Simulation summary

[r²SCAN+rVV10] Al2Se3 (C2/m), no spin: volume = 26 Å³ per atom; vs experiment: Al2Se3 (Cc): volume 24.63 Å³/atom (diffraction)
[r2SCAN meta-GGA] WNiCu₂ (P4/nmm): calculated density = 12.43 g/cc, signed distance to the hull of all other phases (positive above) = 164 meV atom⁻¹, atomization energy per atom = 4.96 eV per atom, total density of states (TDOS) at E_F = 0.61 per eV per atom
[r²SCAN+rVV10] CdGaAsO (R3̄): formation energy = -0.9 eV per atom
[r2SCAN meta-GGA] Fe₆GaAl₅ (Cmmm): shear modulus G = 80 GPa, Young modulus = 202 GPa
[r2SCAN meta-GGA] MgPdCu (Pnma): formation energy = -0.4 eV per atom
[r2SCAN meta-GGA] Al₃C (P3): volume = 14 Å³ per atom
[r2SCAN meta-GGA] Mg₂PdO₄ (Imma): compression modulus = 153 GPa
[r²SCAN+rVV10] 2H-carborundum: net spin moment = 0.0 μB per atom
[r2SCAN meta-GGA] K₄NbB₃N₆ (Im3̄m): formation energy = -0.5 eV per atom
[r²SCAN+rVV10] BiRuO₅ (P1̄), no spin: computed bandgap = 0.0 eV
[r2SCAN meta-GGA] Fe₁₈Al₂₀Ge (P2/m): compression modulus = 109 GPa
[r2SCAN meta-GGA] WReCo2B2 (Pmn21): net spin moment = 0.0 μB per atom
[r²SCAN+U] Fe10V9O30 (P1): formation energy = -2.1 eV per atom
[r²SCAN+rVV10] NiZnAsBr (Pm): formation energy = -0.5 eV per atom
[r2SCAN meta-GGA] Sc₄NbS₈ (R3̄m), (0001) surface: γ_surf = 0.4 J/m^2
[r²SCAN+U] Cu3O4 (P21/c): net spin moment = 0.0 μB per atom
[G0W0 from HSE06 with spin-orbit coupling] Ga4SnSb2Se (I-42m): E_inv (G0W0, negative for inverted bands) = 0.65 eV, classification margin from one-shot GW = 0.65 eV
[r2SCAN meta-GGA] ScZrMn3Co (Cm): shear modulus G = 70 GPa, Young modulus = 167 GPa
[r2SCAN meta-GGA] VCrAl (P3̄m1), (101̄2) surface: work function φ = 3.9 eV
[HSE06 hybrid DFT] Cu₅FeO₄ (I4̄m2): net spin moment = 0.0 μB per atom
[HSE06 hybrid DFT] Rh4As3 (Pnma): K_HSE06 = 198 GPa, modulus of rigidity from HSE06 = 70 GPa, modulus of elasticity (HSE06) = 188 GPa
[r2SCAN meta-GGA] Ti₃Nb₂Sb (Pmm2) (remark: the magnetic order is undecided): largest site-resolved magnetic moment = 0.63 Bohr magnetons, magnetization = 0.00 T, modulus of the electron spin polarization P(E_F) = 0.00 %, energy of the lowest non-ferromagnetic order relative to the ferromagnetic state = -2 meV per magnetic atom
[G0W0 from r²SCAN (with r²SCAN's spin-orbit coupling added)] mercury thioindate thiospinel: computed lowest direct G₀W₀ quasiparticle gap including SOC = 1.81 eV, computed G₀W₀+SOC gap difference E_g(direct) − E_g(fundamental) = 0.24 eV
[HSE06 fit to orders] MoF₃ (molybdenum(III) fluoride) (Cmcm), transition: Néel: Weiss temperature θ from exchange constants fitted to HSE06 spin-configuration energies = -164 K
[r2SCAN meta-GGA] CuFe₂S₄ (R3m): volume = 16 Å³ per atom
[r2SCAN meta-GGA] CaLaNi₁₀ (P6/mmm): largest site-resolved magnetic moment = 0.57 Bohr magnetons, magnetization = 0.31 T, modulus of the electron spin polarization P(E_F) = 62 %, energy of the lowest non-ferromagnetic order relative to the ferromagnetic state = 12 meV per magnetic atom
[a learned potential, quasi-harmonic to first order, on a structure that the potential relaxed and DFT didn't] LaPdCu₂ (Pmma): coefficient of linear thermal expansion parallel to c at room temperature (machine learning force field) = 17.6 ppm/K
[r2SCAN meta-GGA] CaZrO₂ (P6₃/mmc): volume = 13 Å³ per atom
[DFT (PBEsol)] CoPtSn2 (P-3m1): shear modulus G = 57 GPa, Young modulus = 150 GPa
[r²SCAN+U] MgScGaO₄ (P4₁22): volume = 11 Å³ per atom
[r2SCAN meta-GGA] MgCdZnO₃ (P2₁): net spin moment = 0.0 μB per atom
[r2SCAN meta-GGA] Ti5MnSb3 (P63/mcm), (11-20) surface: γ_surf = 1.3 J/m^2